{"formula": "BaPd4Ge12", "sg": "No. 204", "xc": "DFT (PBEsol)", "bulk modulus K [GPa]": 99}
{"formula": "Ba3RuO6", "sg": "No. 14", "xc": "r²SCAN+rVV10", "net spin moment [Bohr magnetons per atom]": 0.00}
{"formula": "La2MgO4", "sg": "Pbam", "case": "(100) surface", "xc": "DFT (r2SCAN)", "surface energy σ [J/m^2]": 0.69}
{"formula": "Ir4Zn4B", "sg": "No. 139", "case": "ISPIN = 1", "xc": "DFT (r2SCAN)", "ΔHf [eV per atom]": -0.18}
{"formula": "Sr5V3O13", "sg": "No. 174", "xc": "derived from HSE06, and from the study of self-trapping (r²SCAN+rVV10, with the carrier's self-interaction removed)", "theoretical Eg − STH level depth [eV]": 1.58}
{"formula": "NiSi3", "sg": "No. 166", "xc": "DFT (r2SCAN)", "bulk modulus K [GPa]": 129}
{"formula": "Sr2AuO3", "sg": "C2/m", "xc": "DFT (r2SCAN)", "ΔHf [eV per atom]": -2.10}
{"formula": "Cu2ZnSiTe2Se2", "sg": "No. 5", "xc": "DFT (r2SCAN)", "D_calc [g/cc]": 5.54, "E_hull (compound itself excluded from the hull) [meV atom⁻¹]": 37, "E_coh per atom [eV per atom]": 3.28}
{"formula": "Ba2Ir3O10", "sg": "No. 12", "case": "neutral O vacancy (V_{O})", "xc": "DFT (r2SCAN)", "change in net magnetic moment per vacancy [μ_B]": 0.39}
{"formula": "CsLi2Bi", "sg": "No. 166", "xc": "r²SCAN+rVV10", "bulk modulus K [GPa]": 16}
{"formula": "KCrP", "sg": "No. 129", "xc": "hybrid DFT (HSE06)", "theoretical Eg [eV]": 0.00}
{"formula": "Li4CoNi2CuSn4 (001)", "sg": "No. 11", "xc": "DFT (r2SCAN)", "surface energy σ [J/m^2]": 0.85}
{"formula": "ZrVGe", "sg": "No. 139", "xc": "DFT (r2SCAN)", "bulk modulus K [GPa]": 132}
{"formula": "K3Er2(PO4)3", "sg": "No. 15", "case": "H at an interstitial site (H_{i})", "xc": "r²SCAN, against HSE06's band edges", "remark": "4f levels left out", "donor ionization energy [eV]": 2.82, "acceptor level above the VBM [eV]": 4.09, "ionization energy of the deepest defect level, measured from the nearer band edge [eV]": 2.82, "ΔE_form(H_i, q = +1, EF = E_VBM) for a H2 gas reservoir [eV]": -1.92}
{"formula": "tristrontium aluminate", "sg": "No. 139", "case": "H at an interstitial site (H_{i})", "xc": "r²SCAN, against HSE06's band edges", "donor ionization energy [eV]": 2.09, "ionization energy of the deepest defect level, measured from the nearer band edge [eV]": 1.56, "acceptor level above the VBM [eV]": 1.56, "formation energy of interstitial H⁺ with the Fermi level at the valence band maximum [eV]": -0.50}
{"formula": "magnesium bismuthate", "sg": "No. 162", "measured": "Bi2MgO6 (trirutile, P42/mnm): band gap = 1.66 eV (powder, UV-Vis diffuse reflectance), band gap = 1.61 eV", "xc": "hybrid DFT (HSE06)", "theoretical direct band gap [eV]": 1.87, "theoretical band gap with SOC [eV]": 1.91}
{"formula": "Rb2KHgInTeS3 (110)", "sg": "No. 14", "xc": "DFT (r2SCAN)", "surface energy σ [J/m^2]": 0.25}
{"formula": "Rb2CoWTe2O12", "sg": "No. 12", "xc": "r²SCAN+U", "maximum magnetic moment on an individual atom [μ_B]": 0.95, "saturation magnetic polarisation Js [T]": 0.00, "energy change from FM to the most stable non-FM ordering [meV per magnetic atom]": -1}
{"formula": "Ca4Al6O12(O2)", "sg": "No. 160", "xc": "hybrid DFT (HSE06)", "ΔHf [eV per atom]": -3.02}
{"formula": "La16AgNi7O32", "sg": "P-1", "xc": "r²SCAN+U", "remark": "the magnetic order is undecided", "net spin moment [Bohr magnetons per atom]": 0.02}
{"formula": "Cr3Te4", "sg": "C2/m", "xc": "DFT (r2SCAN)", "mean atomic volume [Å³ per atom]": 25.1}
{"formula": "La3In5O12", "sg": "No. 230", "case": "neutral O vacancy (V_{O}), O-rich growth conditions", "xc": "DFT (r2SCAN)", "formation energy E_f [eV]": 3.70}
{"formula": "HfNb3N6", "sg": "No. 11", "xc": "DFT (r2SCAN)", "D_calc [g/cc]": 8.79, "E_hull (compound itself excluded from the hull) [meV atom⁻¹]": 23, "E_coh per atom [eV per atom]": 6.71, "N(EF) [per eV per atom]": 0.13}
{"formula": "Li3SrCaPN4", "sg": "P21/m", "xc": "hybrid DFT (HSE06)", "ΔHf [eV per atom]": -0.87}